Relaxed structures from a DFT study of interstitial W in MgAl2O4 (Fd-3m)

They can include metastable forms and reference structures, such as a clean host or a free molecule. Learned potentials proposed many of the starting structures, and made any amorphous part.

A periodic cell (Al24Mg12O48W, charge -4, atomic moments summing to 1.4 μB), relaxed in HSE06 with forces of up to 0.54 eV/Å left:
85
Lattice="-8.0847 -4.0424 4.0424 -4.0424 4.0424 8.0847 -4.0424 8.0847 -4.0424" pbc="T T T"
Al -6.092 8.067 -2.002
O -5.929 6.219 -1.909
Al -3.871 6.288 -1.913
O -3.833 4.438 -1.845
O -4.07 6.353 -0.152
O -9.95 3.978 -0.101
Al -8.003 3.978 -0.122
O -6.129 4.038 -0.059
O -6.029 7.986 -0.101
Al -2.08 2.016 0.048
O -7.875 5.884 0.017
Al -5.965 6.026 -0.04
O -3.988 1.9 0.137
Mg -11.183 5.005 0.933
Mg -7.193 1.036 1.045
Mg -7.238 8.917 1.264
O -5.486 5.613 1.649
O -7.839 4.011 1.702
O -9.933 6.217 1.728
O -2.144 1.862 1.937
Al -5.921 3.921 1.872
Al -8.209 5.781 1.867
O -3.994 0.059 1.952
O -10.076 2.084 2.006
Al -10.094 0.114 2.125
Al -4.037 1.928 2.089
O -5.941 2.054 2.121
O -8.209 -0.115 2.225
O -3.977 3.732 2.157
O -12.274 4.101 2.2
O -7.194 7.173 2.232
Al -10.242 7.952 2.194
O -8.876 9.082 2.343
Mg -5.176 6.96 2.98
Mg -5.133 -1.014 3.163
Mg -9.041 3.352 3.156
O -5.87 3.927 3.746
O -8.322 5.286 3.684
O -8.244 -1.88 3.989
O -10.032 -0.089 4.025
O -4.164 2.057 3.989
Al -4.043 3.988 4.035
Al -7.473 6.924 3.982
Al -8.144 0.059 4.091
O -8.121 1.94 4.12
Al -6.106 2.074 4.069
Al -12.224 4.152 4.097
O -6.25 0.22 4.219
O -12.146 6.004 4.237
O -10.401 4.208 4.266
O -5.966 8.272 4.329
Al -10.046 6.228 4.371
W -9.031 8.595 4.367
O -7.865 10.387 4.356
Mg -11.322 1.052 5.069
Mg -11.302 9.108 5.068
Mg -6.946 4.662 5.198
O -6.529 2.654 5.755
O -8.039 0.199 5.991
O -12.196 4.145 6.007
O -3.994 4.151 5.989
Al -8.23 2.136 6.055
Al -10.309 4.029 6.145
Al -12.266 6.03 6.096
O -10.135 2.128 6.217
O -10.421 5.838 6.181
O -14.148 6.162 6.244
O -12.365 7.949 6.15
O -8.466 4.041 6.268
O -5.99 6.14 6.288
Mg -9.061 7.05 6.836
Mg -5.134 2.9 7.037
Mg -9.161 -0.993 7.101
O -8.342 2.182 7.995
O -12.284 6.176 7.962
Al -10.203 2.035 8.148
O -10.147 3.897 8.087
Al -8.199 4.066 8.12
O -12.059 1.886 8.243
O -6.243 4.139 8.218
Al -14.14 6.094 8.17
O -10.255 0.116 8.254
O -10.28 1.911 10.078
Al -12.204 2.02 10.148
Al -10.191 -0.023 10.162

A periodic cell (Al24Mg12O48W, atomic moments summing to 1.7 μB), relaxed in HSE06 with forces of up to 0.16 eV/Å left:
85
Lattice="-8.0847 -4.0424 4.0424 -4.0424 4.0424 8.0847 -4.0424 8.0847 -4.0424" pbc="T T T"
Al -3.991 6.11 -2.011
O -5.928 6.227 -1.988
O -4.186 6.184 -0.164
O -5.969 7.998 -0.179
O -10.012 3.969 -0.14
Al -8.074 4.065 -0.058
Al -6.058 6.057 -0.106
Al -2.035 2.066 -0.016
O -6.174 4.137 -0.018
O -7.969 5.982 0.019
O -3.944 1.896 0.093
Mg -7.123 1.042 0.97
Mg -11.122 5.082 0.958
Mg -7.037 9.129 0.956
O -6.102 5.923 1.709
O -7.971 4.198 1.812
O -3.928 0.105 1.879
O -2.136 1.909 1.861
Al -6.053 4.063 1.908
Al -8.015 6.112 1.937
O -10.026 6.357 1.919
Al -2.007 0.025 1.985
Al -10.087 0.067 2.039
O -10.18 2.006 1.967
Al -4.055 2.028 1.968
O -5.964 2.152 2.048
O -8.175 -0.08 2.143
O -4.129 3.923 2.067
O -12.213 3.986 2.126
O -8.177 8.058 2.087
Mg -5.081 -0.985 2.998
Mg -9.064 3.157 3.082
Mg -5.331 6.936 3.152
O -7.391 6.336 3.718
Al -10.459 6.498 3.68
O -5.916 3.926 3.822
O -10.056 8.265 3.757
O -8.197 -1.87 3.934
O -9.995 -0.079 3.945
Al -6.092 2.071 3.921
O -4.147 2.128 3.866
Al -8.097 0.037 4.023
Al -4.05 4.035 3.973
O -6.166 0.207 4.076
O -7.999 1.923 4.146
Al -12.177 4.015 4.078
O -12.113 5.989 4.135
Al -8.002 8.104 4.056
O -6.081 8.339 4.225
O -7.906 10.009 4.197
O -10.34 3.896 4.385
W -8.722 5.372 4.75
Mg -11.158 1.052 4.994
Mg -11.147 9.152 5.084
Mg -6.405 4.458 5.603
O -7.962 0.145 5.938
Al -5.993 0.183 5.916
O -6.184 2.09 5.861
O -4.089 4.151 5.942
O -12.262 4.092 6.009
O -7.938 8.278 5.975
Al -8.157 2.006 6.065
Al -12.185 6.016 6.114
O -12.244 7.951 6.13
Al -14.179 8.06 6.073
Al -10.431 3.866 6.24
O -10.348 5.706 6.247
O -14.081 6.202 6.184
O -5.924 6.225 6.201
O -10.067 2.034 6.263
O -8.231 3.855 6.256
Mg -9.192 -0.952 7.009
Mg -9.078 7.025 6.964
Mg -4.993 2.915 7.172
O -8.24 2.106 7.998
O -12.272 6.23 7.988
Al -10.137 1.964 8.145
O -10.068 3.83 8.072
Al -8.145 4.026 8.108
O -6.18 4.161 8.092
Al -14.117 6.12 8.14
O -10.265 0.076 8.23
O -12.05 1.894 8.205
O -10.254 1.864 10.03
Al -12.136 2.063 10.113

A periodic cell (Al24Mg12O48W, charge -2, atomic moments summing to 1.6 μB), relaxed in HSE06 with forces of up to 0.22 eV/Å left:
85
Lattice="-8.0847 -4.0424 4.0424 -4.0424 4.0424 8.0847 -4.0424 8.0847 -4.0424" pbc="T T T"
Al -4.065 5.993 -2.039
O -6.011 6.109 -1.967
O -4.228 5.977 -0.183
O -6.022 7.92 -0.191
O -10.004 3.915 -0.079
Al -1.959 2.024 -0.01
Al -8.104 4.004 0.008
Al -6.083 5.994 -0.02
O -6.205 4.086 0.13
O -7.981 5.909 0.093
O -3.75 2.381 0.283
Mg -3.267 4.406 0.774
Mg -7.03 9.062 1.021
Mg -7.111 1.105 1.081
Mg -11.107 5.019 1.056
O -3.894 0.11 1.921
O -10.214 1.869 1.869
O -8.013 4.099 1.928
O -6.217 5.911 1.915
O -8.119 -0.178 2.049
Al -2.046 -0.033 1.998
O -2.085 1.868 1.958
Al -8.095 6.031 2.006
Al -4.055 2.022 2.078
O -12.318 3.878 2.065
Al -6.111 4.001 2.09
O -9.96 6.189 2.073
O -8.165 7.957 2.125
O -5.954 2.13 2.194
O -4.274 3.89 2.294
Mg -5.04 -1.071 2.958
Mg -4.961 7.012 2.985
Mg -9.145 2.97 3.126
O -9.828 -0.148 3.811
O -10.461 4.265 3.81
O -8.132 -1.975 3.914
Al -12.301 4.311 3.869
O -8.233 6.147 3.906
O -9.987 7.987 3.889
Al -7.98 -0.082 3.963
O -7.886 1.771 3.999
O -4.171 2.065 3.992
O -6.033 3.863 4.005
Al -10.171 6.097 3.963
Al -8.079 8.046 4.026
O -6.072 0.058 4.101
Al -6.066 1.972 4.055
Al -4.123 3.957 4.145
O -12.118 6.143 4.052
O -6.158 8.141 4.117
O -7.993 9.951 4.147
Mg -6.993 5.153 5.009
Mg -11.196 9.053 4.975
W -10.773 2.743 5.407
O -12.362 4.265 5.71
O -7.827 -0.016 5.847
Al -8.32 1.856 5.888
O -6.228 1.887 5.933
O -10.297 6.075 5.864
O -7.958 8.127 5.926
Al -6.02 -0.004 6.009
Al -12.205 6.096 6
O -3.984 4.1 6.057
O -9.99 0.961 6.181
O -14.098 6.188 6.21
O -5.891 6.175 6.177
O -12.281 7.986 6.183
Al -9.704 4.432 6.45
O -7.952 4.52 6.457
Mg -9.231 -0.778 6.939
Mg -5.129 2.971 7.088
Mg -9.098 7.015 7.081
Al -10.284 1.848 7.851
O -8.292 2.139 7.881
O -12.265 6.147 7.936
Al -14.164 6.03 8.075
Al -8.003 3.977 8.161
O -6.16 4.154 8.236
O -9.688 4.575 8.194
O -10.324 -0.019 8.344
O -12.178 1.765 8.285
O -10.237 1.889 9.938
Al -10.162 -0.006 10.15
Al -12.114 1.972 10.104
Al -14.08 4.003 10.06

A periodic cell (Al24Mg12O48W, charge +6), relaxed in DD-RSH-CAM with forces of up to 0.22 eV/Å left:
85
Lattice="-8.0847 -4.0424 4.0424 -4.0424 4.0424 8.0847 -4.0424 8.0847 -4.0424" pbc="T T T"
Al -3.972 6.046 -2.065
Al -5.987 8.058 -2.07
O -5.832 6.197 -1.894
O -9.869 3.912 -0.175
Al -2.024 1.975 -0.067
O -7.94 5.969 -0.058
O -4.063 6.127 -0.13
O -5.883 7.976 -0.108
Al -8.014 4.005 0.02
Al -5.928 6.036 -0.019
O -3.972 1.865 0.084
O -6.153 4.164 0.104
Mg -11.091 4.966 0.906
Mg -7.024 0.986 0.968
Mg -7.038 9.089 1
O -2.237 1.78 1.809
Al -7.949 6.092 1.811
O -3.922 -0.095 1.88
O -10.152 1.88 1.854
O -7.949 4.225 1.879
O -6.135 5.978 1.852
Al -4.08 1.986 1.987
Al -6.02 4.029 2.002
O -8.134 -0.16 2.078
O -5.954 2.092 2.139
O -4.122 3.889 2.141
O -9.944 6.119 2.126
O -12.164 3.955 2.158
O -8.207 7.924 2.157
Mg -8.979 2.931 2.927
Mg -4.971 7.039 3.008
Mg -5.261 -0.871 3.094
O -8.157 -1.924 3.921
O -9.95 -0.168 3.919
Al -8.105 -0.031 3.906
O -4.146 2.084 3.904
O -5.964 3.906 3.898
Al -6.072 2.03 4.029
Al -12.159 3.89 4.013
Al -4.099 3.989 4.019
O -10.182 4.152 4.042
W -9.945 5.979 4.014
O -8.138 6.173 3.994
O -10.044 7.944 3.95
Al -7.929 8.218 4.019
O -11.921 6.202 4.121
Al -11.894 8.249 4.148
O -6.097 8.196 4.088
O -7.892 10.033 4.105
O -6.278 0.121 4.247
O -7.997 1.836 4.18
Mg -11.064 0.949 5.047
Mg -6.964 4.953 5.141
O -6.173 1.932 5.932
O -3.854 4.107 5.886
O -11.909 4.175 5.855
O -10.124 5.92 5.905
O -7.913 8.191 5.87
Mg -11.715 9.975 5.945
Al -6.018 0.107 6.032
Al -8.06 2.015 6.029
Al -14.139 8.037 6.05
O -12.112 8.013 5.975
Al -12.132 6.029 6.087
O -13.949 6.159 6.144
O -5.895 6.155 6.15
O -9.946 2.077 6.193
Al -10.076 3.91 6.177
O -8.202 3.87 6.181
O -7.897 0.093 6.307
Mg -9.283 -1.19 6.839
Mg -5.027 3.025 7.054
Mg -9.022 7.151 7.078
O -12.134 6.19 7.909
O -9.945 3.848 7.988
Al -10.098 1.969 8.088
O -8.113 1.969 8.052
Al -8.045 4.058 8.069
O -6.173 4.128 8.139
Al -14.069 6.063 8.061
O -9.893 0.066 8.186
O -11.938 1.817 8.172
O -10.101 1.857 9.987
Al -12.093 1.975 10.078
Al -14.097 4.013 10.054

A periodic cell (Al24Mg12O48W, charge +5, atomic moments summing to 1 μB), relaxed in DD-RSH-CAM with forces of up to 0.12 eV/Å left:
85
Lattice="-8.0847 -4.0424 4.0424 -4.0424 4.0424 8.0847 -4.0424 8.0847 -4.0424" pbc="T T T"
Al -3.974 6.04 -2.065
Al -5.971 8.061 -2.06
O -5.831 6.199 -1.897
O -9.869 3.918 -0.177
Al -2.021 1.974 -0.062
O -7.925 5.963 -0.071
O -4.075 6.103 -0.13
O -5.864 7.974 -0.117
Al -8.017 4.003 0.029
Al -5.935 6.03 -0.017
O -3.964 1.867 0.089
O -6.156 4.152 0.106
Mg -11.067 4.989 0.923
Mg -7.024 0.981 0.966
Mg -7.011 9.093 0.996
O -2.228 1.786 1.817
Al -7.98 6.1 1.817
O -3.92 -0.094 1.882
O -10.159 1.877 1.863
O -7.957 4.217 1.884
O -6.148 5.966 1.85
Al -4.076 1.987 1.988
Al -6.027 4.029 2.004
O -9.906 6.182 2.032
O -8.141 -0.162 2.078
O -5.948 2.092 2.136
O -4.122 3.89 2.14
O -8.161 7.95 2.13
O -12.147 3.953 2.165
Mg -9.022 2.957 2.958
Mg -4.999 7.037 3.014
Mg -5.253 -0.88 3.103
O -8.158 -1.924 3.921
O -9.952 -0.17 3.919
Al -8.107 -0.024 3.91
O -4.136 2.084 3.901
O -5.953 3.906 3.9
O -10.006 8.017 3.883
Al -6.072 2.031 4.029
Al -12.123 3.86 4.034
Al -4.077 3.99 4.02
W -9.941 5.979 4.012
O -8.13 6.191 3.98
Al -7.964 8.218 4.007
O -11.903 6.236 4.117
O -6.111 8.201 4.096
Al -11.82 8.251 4.134
O -7.89 10.04 4.108
O -6.279 0.139 4.221
O -8.003 1.843 4.172
O -10.197 4.068 4.15
Mg -11.06 0.949 5.052
Mg -6.979 4.96 5.127
O -6.173 1.925 5.917
O -3.858 4.108 5.896
O -11.975 4.16 5.877
O -7.927 8.188 5.872
Mg -11.715 9.975 5.94
Al -5.999 0.072 6.016
Al -8.062 2.013 6.025
O -10.161 5.856 5.977
Al -14.132 8.037 6.044
O -12.106 8.021 5.96
Al -10.085 3.934 6.137
Al -12.103 6.016 6.099
O -13.935 6.171 6.144
O -9.948 2.076 6.2
O -8.181 3.862 6.192
O -5.902 6.15 6.153
O -7.915 0.098 6.286
Mg -9.284 -1.178 6.864
Mg -5.035 3.015 7.052
Mg -9.05 7.12 7.06
O -12.147 6.193 7.927
O -9.943 3.841 7.984
Al -10.103 1.973 8.079
O -8.112 1.957 8.052
Al -8.049 4.058 8.063
Al -14.073 6.062 8.062
O -9.955 0.07 8.182
O -11.95 1.825 8.179
O -6.167 4.127 8.151
O -10.103 1.86 9.987
Al -12.097 1.975 10.082
Al -14.109 4.012 10.051

A periodic cell (Al24Mg12O48W, charge +4, atomic moments summing to 2 μB), relaxed in DD-RSH-CAM with forces of up to 0.21 eV/Å left:
85
Lattice="-8.0847 -4.0424 4.0424 -4.0424 4.0424 8.0847 -4.0424 8.0847 -4.0424" pbc="T T T"
Al -4.104 6.187 -2.135
O -6.009 6.237 -1.915
O -4.209 6.108 -0.185
O -10.069 3.958 -0.129
O -5.977 8.003 -0.117
Al -1.992 2.01 -0.012
Al -8.189 4.041 -0.022
W -4.179 4.167 -0.015
Al -6.222 6.184 -0.01
O -3.978 2.12 0.092
O -8.03 5.935 0.087
O -6.115 4.167 0.166
Mg -7.089 1.074 0.97
Mg -11.155 5.096 0.993
Mg -7.104 9.109 1.036
O -3.952 0.174 1.885
O -10.298 1.925 1.859
O -2.172 2.034 1.892
O -8.036 4.162 1.898
O -6.272 5.958 1.909
Al -2.052 0.038 2.018
O -4.162 3.956 2.027
Al -8.156 6.063 2.004
O -8.26 -0.063 2.13
Al -4.092 1.996 2.09
O -5.964 2.148 2.142
O -12.296 3.985 2.127
Al -6.195 4.044 2.065
O -10.03 6.188 2.146
O -8.241 7.949 2.125
Mg -5.086 -0.995 3.004
Mg -9.179 3.008 3.027
Mg -5.1 7.071 3.002
O -8.251 -1.831 3.892
O -10.204 -0.054 3.932
O -4.153 2.162 3.929
O -5.892 3.904 3.873
O -10.047 7.979 3.896
Al -8.041 0.053 4.001
Al -6.071 2.011 4.035
Al -10.178 6.043 4.028
Al -8.145 8.121 3.969
O -7.984 1.941 4.146
Al -12.148 4.053 4.065
O -10.278 4.138 4.138
Al -4.052 4.067 4.082
O -8.249 6.198 4.089
O -6.258 8.212 4.122
O -8.042 9.997 4.125
O -6.205 0.117 4.17
O -12.022 5.907 4.202
Mg -6.932 4.98 4.923
Mg -11.128 9.09 5.068
O -8.165 0.137 5.911
Mg -10.312 0.441 5.867
O -6.219 1.922 5.934
O -12.077 4.143 5.945
O -3.958 4.196 5.933
O -10.306 5.92 5.928
Al -10.209 4.039 6.047
O -8.032 8.216 6.013
Al -6.091 0.01 6.069
Al -8.072 2.105 6.059
Al -12.158 6.075 6.087
O -14.083 6.227 6.147
O -9.941 2.235 6.207
O -8.188 4.128 6.191
O -6.087 6.235 6.177
Mg -8.509 6.263 6.237
O -12.295 7.998 6.167
Mg -5.099 3.063 7.059
Mg -9.016 -1.131 7.19
O -10.257 0.167 8.008
O -8.176 2.176 7.961
O -9.988 3.972 7.986
Al -14.199 6.093 8.043
O -12.306 6.212 7.968
Al -10.116 2.107 8.105
Al -8.11 4.004 8.103
O -12.063 1.934 8.2
O -6.223 4.23 8.195
O -10.245 1.924 9.959
Al -14.131 4.107 9.995
Al -10.134 0.028 10.125
Al -12.138 2.062 10.075

A periodic cell (Al24Mg12O48W, charge +3, atomic moments summing to 2.9 μB), relaxed in DD-RSH-CAM:
85
Lattice="-8.0847 -4.0424 4.0424 -4.0424 4.0424 8.0847 -4.0424 8.0847 -4.0424" pbc="T T T"
Al -4.07 6.015 -1.994
Al -6.056 8.021 -2.008
O -5.947 6.13 -1.895
O -9.983 4.104 -0.154
Mg -9.698 6.236 -0.218
Al -8.012 4.03 -0.055
O -4.124 6.14 -0.106
O -5.94 7.93 -0.105
Al -1.951 1.986 -0.032
Al -6.035 6.04 0.005
O -3.824 1.901 0.055
O -6.128 4.123 0.131
O -7.897 5.878 0.181
Mg -7.064 9.054 0.981
Mg -11.263 4.919 1.114
Mg -7.854 1.828 1.631
O -3.897 0.153 1.801
W -5.941 -0.01 1.909
O -10.02 1.887 1.89
O -2.027 1.87 1.87
O -7.92 3.962 1.911
O -6.141 5.913 1.947
O -9.96 6.177 1.946
Al -3.884 2.058 1.969
Al -5.981 4.066 2.003
Al -8.012 6.056 2.047
Al -10.06 8.091 2.049
O -8.063 -0.114 2.108
O -5.898 2.063 2.114
O -4.09 3.897 2.098
O -8.173 7.959 2.148
O -12.257 3.834 2.198
Mg -5 7.081 3.043
Mg -9.186 3.145 3.191
O -8.044 -1.918 3.881
O -9.918 -0.15 3.891
O -4.09 2.121 3.88
O -5.878 3.911 3.892
O -8.212 6.132 3.903
O -9.97 7.942 3.911
O -6.138 0.093 4.031
O -7.911 1.897 4.017
Al -3.976 4.024 3.999
Al -8.055 8.064 4.039
Al -8.085 -0.011 4.059
Al -5.966 2.064 4.06
Al -12.153 4.029 4.083
O -12.006 5.963 4.142
Al -10.115 6.082 4.092
O -10.271 4.225 4.185
O -6.162 8.17 4.159
O -7.923 9.994 4.192
Mg -11.072 0.982 5.011
Mg -7.015 5.054 5.001
Mg -11.11 9.091 5.045
O -7.912 0.123 5.895
O -6.122 1.885 5.892
O -3.869 4.138 5.902
Al -8.033 2.026 6.015
O -12.004 4.165 5.957
O -10.212 5.961 5.97
Al -14.11 8.029 6.003
Al -6.068 8.047 6.04
O -7.924 8.189 5.956
O -9.933 2.137 6.092
O -8.146 3.92 6.097
Al -10.102 4.074 6.074
Al -12.113 6.056 6.055
O -5.869 6.163 6.146
O -14.053 6.178 6.166
O -12.234 7.971 6.151
Mg -9.036 -1.009 7.046
Mg -4.979 2.995 7.038
Mg -9.067 7.045 7.089
Al -10.034 1.954 7.948
O -8.119 2.108 7.891
O -12.295 6.226 7.916
O -9.873 3.863 7.951
Al -7.938 4.026 7.957
Al -14.156 6.038 8.032
O -10.158 0.112 8.161
O -11.944 1.883 8.153
O -6.075 4.128 8.171
Al -12.126 1.947 10.026
O -10.184 1.959 9.955

A periodic cell (Al24Mg12O48W, charge +2, atomic moments summing to 1.9 μB), relaxed in DD-RSH-CAM with forces of up to 0.39 eV/Å left:
85
Lattice="-8.0847 -4.0424 4.0424 -4.0424 4.0424 8.0847 -4.0424 8.0847 -4.0424" pbc="T T T"
Al -4.049 6.022 -2.004
Al -6.059 8.032 -2.015
O -5.932 6.132 -1.899
O -9.972 4.097 -0.159
Al -8.012 4.029 -0.056
O -4.113 6.142 -0.112
O -5.926 7.93 -0.106
Al -1.963 1.988 -0.021
Al -6.022 6.036 0.001
O -3.835 1.911 0.054
O -6.121 4.12 0.127
O -7.879 5.873 0.18
Mg -7.059 9.054 0.978
Mg -11.23 4.944 1.097
Mg -7.744 1.747 1.555
O -3.87 0.172 1.804
W -5.96 -0.011 1.934
O -10.039 1.889 1.879
O -2.032 1.88 1.877
O -7.914 3.967 1.9
O -6.135 5.91 1.94
Al -3.908 2.046 1.983
Al -5.976 4.054 2.017
Al -8.01 6.047 2.044
O -9.947 6.172 1.971
Al -10.064 8.092 2.037
O -8.137 -0.146 2.139
O -4.086 3.904 2.112
O -8.164 7.956 2.143
O -5.859 2.13 2.169
O -12.239 3.845 2.181
Mg -5.003 7.083 3.034
Mg -9.165 3.117 3.16
Mg -5.581 -1.772 3.715
O -8.067 -1.921 3.895
O -9.938 -0.148 3.906
O -4.086 2.128 3.908
O -5.887 3.922 3.915
O -8.199 6.131 3.903
O -9.963 7.942 3.911
O -7.922 1.897 4.043
Al -3.988 4.026 4.008
Al -8.051 8.064 4.034
Al -8.097 -0.013 4.075
O -6.164 0.122 4.109
Al -5.97 2.064 4.075
Al -12.137 4.029 4.067
O -11.999 5.96 4.132
Al -10.104 6.075 4.071
O -6.161 8.175 4.148
O -10.252 4.213 4.17
O -7.923 9.995 4.179
Mg -11.075 0.981 5.023
Mg -7.023 5.049 5.017
Mg -11.101 9.093 5.042
O -7.925 0.119 5.917
O -6.134 1.893 5.916
O -3.894 4.128 5.907
O -12.004 4.166 5.943
O -7.924 8.191 5.949
Al -8.042 2.023 6.029
O -10.21 5.962 5.953
Al -12.111 6.061 6.042
Al -6.056 8.046 6.045
O -9.938 2.127 6.098
O -8.146 3.916 6.11
Al -10.094 4.064 6.078
O -12.234 7.976 6.142
O -14.05 6.182 6.156
O -5.893 6.156 6.158
Mg -4.993 3.001 7.046
Mg -9.048 -1.009 7.05
Mg -9.064 7.043 7.08
O -8.12 2.1 7.902
O -9.873 3.842 7.926
O -12.296 6.23 7.898
Al -10.049 1.965 7.971
Al -7.967 4.026 7.989
Al -14.153 6.046 8.028
O -11.976 1.881 8.144
O -10.176 0.105 8.153
O -6.084 4.131 8.172
O -10.24 1.89 9.915
Al -10.084 -0.042 10.038
Al -12.141 1.947 10.03

A periodic cell (Al24Mg12O48W, charge +1, atomic moments summing to 0.9 μB), relaxed in DD-RSH-CAM with forces of up to 0.15 eV/Å left:
85
Lattice="-8.0847 -4.0424 4.0424 -4.0424 4.0424 8.0847 -4.0424 8.0847 -4.0424" pbc="T T T"
Al -4.074 6.002 -1.974
Al -6.062 8.035 -2.015
O -5.967 6.176 -1.901
O -9.98 4.084 -0.217
O -4.154 6.191 -0.107
O -5.94 7.974 -0.143
Al -7.982 4.123 -0.022
O -3.965 1.869 0.127
Al -2.055 1.943 0.057
Al -5.993 6.083 0.054
O -6.085 4.24 0.164
O -7.864 5.95 0.163
Mg -11.126 5.083 1.029
Mg -7.054 9.099 0.957
Mg -6.301 0.279 1.707
O -4.108 0.086 1.909
O -2.17 1.828 1.94
O -7.945 4.202 1.901
Al -4.05 2.03 2.035
Al -6.049 4.061 2.033
O -6.121 5.986 1.955
Al -8.018 6.081 2.039
O -10.283 1.666 2.129
O -12.219 3.877 2.09
O -9.958 6.218 2.052
O -8.149 7.993 2.124
O -8.256 -0.199 2.198
O -5.942 2.129 2.158
O -4.145 3.914 2.155
Mg -9.075 2.982 2.954
Mg -5.009 7.141 3.06
Mg -4.948 -1.16 3.164
O -8.228 -1.948 3.947
O -4.154 2.139 3.941
O -5.952 3.923 3.943
Al -10.087 6.048 3.943
O -8.213 6.168 3.887
O -9.992 7.984 3.856
O -10.06 -0.225 4.013
O -6.188 0.099 4.019
Al -6.079 2.045 4.034
Al -12.1 4.04 3.983
Al -4.055 4.043 4.032
O -10.219 4.145 4.045
O -12.002 5.971 4.046
Al -8.154 -0.03 4.076
O -7.992 1.881 4.143
Al -8.112 8.032 4.06
O -8.033 9.995 4.135
O -6.236 7.956 4.368
Mg -11.158 1.004 5.04
Mg -7.111 5.054 5.008
Mg -11.079 9.138 4.97
O -10.176 5.939 5.78
O -7.972 0.101 5.912
O -6.191 1.888 5.901
O -12.015 4.197 5.853
Al -12.066 6.121 5.9
Al -6.047 0.008 6.034
Al -8.115 2.022 6.013
Al -10.12 4.059 5.975
O -3.9 4.157 5.965
O -14.029 6.289 6.045
O -8.154 8.138 5.977
O -10.032 2.154 6.115
O -8.217 3.92 6.124
O -12.243 8.088 6.09
Al -6.345 7.9 6.223
O -6.02 6.065 6.263
Mg -9.128 -0.996 7.029
Mg -5.142 3.054 7.024
Mg -9.271 6.964 7.142
O -11.661 6.403 7.692
Al -14.464 6.378 7.791
O -8.219 2.131 7.902
O -10.007 3.924 7.921
Al -10.144 2.046 7.984
Al -8.111 4.025 8.024
O -10.225 0.175 8.15
O -12.044 1.888 8.212
O -6.234 4.096 8.237
W -12.626 5.303 8.809
Al -10.044 0.135 9.992
O -10.229 2.059 9.953
Al -12.205 1.966 10.117

A periodic cell (Al24Mg12O48W), relaxed in DD-RSH-CAM with forces of up to 0.12 eV/Å left:
85
Lattice="-8.0847 -4.0424 4.0424 -4.0424 4.0424 8.0847 -4.0424 8.0847 -4.0424" pbc="T T T"
Al -3.985 6.115 -2.005
O -5.929 6.242 -1.993
O -10.009 3.962 -0.15
O -4.201 6.184 -0.165
O -5.963 8.003 -0.179
Al -8.056 4.053 -0.068
Al -6.056 6.055 -0.105
Al -2.04 2.068 -0.015
O -6.162 4.146 -0.027
O -7.966 5.975 0.016
O -3.947 1.899 0.106
Mg -7.041 9.141 0.948
Mg -7.122 1.04 0.981
Mg -11.119 5.081 0.952
O -6.125 5.933 1.721
O -7.947 4.189 1.784
O -3.933 0.12 1.875
O -2.141 1.913 1.854
Al -6.056 4.068 1.908
Al -8.039 6.097 1.902
O -10.034 6.37 1.922
Al -2.01 0.03 1.995
Al -10.089 0.065 2.034
O -10.178 2.009 1.958
Al -4.063 2.04 1.968
O -8.187 -0.092 2.15
O -5.97 2.168 2.056
O -4.153 3.938 2.08
O -12.212 3.983 2.127
O -8.195 8.079 2.07
Mg -5.082 -0.984 2.997
Mg -9.062 3.189 3.09
Mg -5.286 6.965 3.123
Al -10.427 6.428 3.697
O -7.505 6.39 3.682
O -10.052 8.209 3.757
O -8.203 -1.868 3.935
O -10.001 -0.082 3.93
Al -6.101 2.075 3.929
O -4.159 2.141 3.856
O -5.931 3.934 3.855
Al -8.102 0.042 4.023
Al -4.06 4.041 3.983
O -6.171 0.214 4.086
O -7.997 1.923 4.145
Al -12.163 4.003 4.085
O -12.085 5.973 4.136
Al -8.006 8.149 4.051
O -6.091 8.33 4.216
O -7.896 10.012 4.2
O -10.339 3.859 4.417
W -8.646 5.382 4.725
Mg -11.156 1.055 4.998
Mg -11.136 9.144 5.071
Mg -6.395 4.404 5.677
O -7.973 0.16 5.927
Al -6.008 0.176 5.925
O -6.197 2.095 5.883
O -4.085 4.142 5.944
O -12.238 4.103 6.005
O -7.931 8.29 5.955
Al -8.173 2.009 6.063
Al -12.164 6.012 6.116
O -12.236 7.95 6.136
Al -14.164 8.056 6.071
Al -10.406 3.872 6.238
O -10.331 5.696 6.235
O -14.065 6.205 6.178
O -5.919 6.201 6.207
O -10.067 2.032 6.28
O -8.266 3.864 6.253
Mg -9.06 7.004 6.936
Mg -9.18 -0.959 7.018
Mg -4.977 2.915 7.184
O -8.241 2.11 7.999
O -12.27 6.222 7.98
Al -10.143 1.963 8.148
O -10.072 3.822 8.077
Al -8.158 4.031 8.112
O -6.193 4.161 8.081
Al -14.105 6.12 8.141
O -10.268 0.08 8.232
O -12.06 1.889 8.217
O -10.262 1.855 10.031
Al -12.139 2.053 10.118
